## boron phosphate (space group C222$_1$, orthorhombic)
r2SCAN results
electronic contribution to the dielectric constant from r2SCAN: 2.57
experiment: BPO4 (tetragonal I-4): electronic permittivity = 2.7 (single crystal, in the basal plane, 300 K, FTIR reflectivity)

## AgAuCs$_2$ (space group Fm$\bar{3}$m, cubic)
r2SCAN results
electronic contribution to the dielectric constant from r2SCAN: 7.31

## CsZnP (space group P63/mmc)
r2SCAN results
electronic contribution to the dielectric constant from r2SCAN: 7.20

## Ba$_2$N$_2$Zn (space group I4/mmm, tetragonal)
r2SCAN results
electronic contribution to the dielectric constant from r2SCAN: 6.36

## I$_4$Na$_2$Pb (space group C2/m, monoclinic)
r2SCAN results
electronic contribution to the dielectric constant from r2SCAN: 4.27

## AuLi$_3$Na$_2$S$_3$ (space group Aem2, orthorhombic)
r2SCAN results
electronic contribution to the dielectric constant from r2SCAN: 4.49

## KSiBO4 (space group I-4)
r2SCAN results
electronic contribution to the dielectric constant from r2SCAN: 2.46

## monoclinic chlorate of potash
r2SCAN results
electronic contribution to the dielectric constant from r2SCAN: 2.24

## AgF$_2$Rb (space group Cmcm, orthorhombic)
r2SCAN results
electronic contribution to the dielectric constant from r2SCAN: 2.86

## MgO$_5$Te$_2$ (space group Pbcn, orthorhombic)
r2SCAN results
electronic contribution to the dielectric constant from r2SCAN: 4.17

## P$_2$S$_6$Sn (space group R3, rhombohedral)
r2SCAN results
electronic contribution to the dielectric constant from r2SCAN: 6.22
experiment: electronic permittivity = 4.551 (single crystal, along c, constant term A)

## thortveitite (scandium disilicate)
r2SCAN results
electronic contribution to the dielectric constant from r2SCAN: 3.33

## zircon-type tantalum borate
r2SCAN results
electronic contribution to the dielectric constant from r2SCAN: 4.78

## Na2CdO2 (space group C2)
r2SCAN results
electronic contribution to the dielectric constant from r2SCAN: 3.91

## AgBiNaO$_3$ (space group Pnn2, orthorhombic)
r2SCAN results
electronic contribution to the dielectric constant from r2SCAN: 6.35

## Cs$_2$MgO$_6$Te$_2$ (space group R$\bar{3}$m, rhombohedral)
r2SCAN results
electronic contribution to the dielectric constant from r2SCAN: 3.34

## potassium dititanate (space group C2/m, monoclinic)
r2SCAN results
electronic contribution to the dielectric constant from r2SCAN: 3.34

## N$_6$P$_2$SiZr (space group C2/c, monoclinic)
r2SCAN results
electronic contribution to the dielectric constant from r2SCAN: 5.96

## ordered Hf$_{0.5}$Ti$_{0.5}$O$_2$ (space group I4$_1$/amd, tetragonal)
r2SCAN results
electronic contribution to the dielectric constant from r2SCAN: 4.62

## CaF$_6$Sr$_2$ (space group Immm, orthorhombic)
r2SCAN results
electronic contribution to the dielectric constant from r2SCAN: 2.18

## beryllium metaphosphate (space group Fdd2, orthorhombic)
r2SCAN results
electronic contribution to the dielectric constant from r2SCAN: 2.00

## Sc2S3 (space group Fddd)
r2SCAN results
electronic contribution to the dielectric constant from r2SCAN: 7.12

## Cs$_3$F$_6$Sb (space group R3, rhombohedral)
r2SCAN results
electronic contribution to the dielectric constant from r2SCAN: 2.36

## Zn2SiS4 (space group I-42m)
r2SCAN results
electronic contribution to the dielectric constant from r2SCAN: 5.12